Benchmark for GdCuGa3 (I4mm)

### Lattice constant a
| source | value | notes |
|---|---|---|
| PBEsol | 4.099 Å | calculated |
| expt. | 4.119 Å | 293 K, diffraction |

### Lattice constant c
| source | value | notes |
|---|---|---|
| PBEsol | 10.39 Å | calculated |
| expt. | 10.533 Å | 293 K, diffraction |

### Volume
| source | value | notes |
|---|---|---|
| r2SCAN | 17.79 Å³/atom | calculated |
| r2SCAN+rVV10 | 17.56 Å³/atom | calculated |
| PBEsol | 17.46 Å³/atom | calculated |
| PET-OMat-S (machine-learned potential) | 18.39 Å³/atom | calculated |
| expt. | 17.87 Å³/atom | 293 K, diffraction |